Computed values

NbPb2InO6 in P4/mmm, No. 123 / HSE06@PBE / calculated lowest direct band-gap energy E_dir 3.303 eV
titanium orthosilicate in Cmmm, No. 65 / GW (G₀W₀@PBE) / calculated lowest direct band-gap energy E_dir 2.870 eV
SnSiO4 in P2, -1% biaxial strain in the (001) plane / DFT-PBE / calculated lowest direct band-gap energy E_dir 2.661 eV
FeMgSrH6 in F-43m, No. 216 / mBJ / calculated lowest direct band-gap energy E_dir 2.909 eV
CdZn5Se6 in P3m1 / DFT (LDA) / calculated lowest direct band-gap energy E_dir 0.690 eV [measured: CdZn5Se6 (alloy, F-43m): band gap = 2.43 eV (295 K, free-exciton photoluminescence)]
ordered GaP0.375As0.375Sb0.25 in Pm, No. 6, [001]–[010] shear strain: +3.6% / PBE0@PBE (remark: doubtful: a single step from semilocal orbitals may not be sound here) / calculated lowest direct band-gap energy E_dir 1.406 eV
boron nitride in P-6m2, No. 187, uniaxial strain ∥ [11-20]: -1.5% / GLLB-SC / calculated lowest direct band-gap energy E_dir 7.557 eV [measured: BN (hexagonal layered, P63/mmc): smallest direct gap = 6.36 eV (film, 300 K, photocurrent excitation spectroscopy)]
Ga2B2AsPSb2 in Pm, No. 6 / PBE0 / calculated lowest direct band-gap energy E_dir 0.969 eV
CdSrF4 in P4/mmm, No. 123 / DFT-HSE06 / calculated lowest direct band-gap energy E_dir 6.434 eV
MoSeTe in P-6m2, No. 187, biaxially strained by +1.5% in the (0001) plane / DFT-HSE06 / calculated lowest direct band-gap energy E_dir 0.881 eV
SnMgGe2O7 in C2, No. 5, lattice fixed to that of CdSnGe2O7 / HSE06@PBE / calculated lowest direct band-gap energy E_dir 4.048 eV
magnesium monoxide in P63mc, No. 186 / DFT-PBE / calculated lowest direct band-gap energy E_dir 3.464 eV [measured: MgO (Fm-3m): band gap = 7.67 eV (ground-state structure, not zinc-blende; at Γ)]
PbSb2Te4, sheet / DFT-r2SCAN / calculated lowest direct band-gap energy E_dir 1.221 eV
beta-lutetium disilicate / DFT-PBEsol / calculated lowest direct band-gap energy E_dir 4.532 eV [measured: optical gap = 7.15 eV (10 K, exciton peak in synchrotron VUV luminescence excitation)]
MgSn5O6, sheet / PBE0@PBE / calculated lowest direct band-gap energy E_dir 4.410 eV
HgBr in I4/mmm / DFT-r2SCAN / calculated lowest direct band-gap energy E_dir 2.870 eV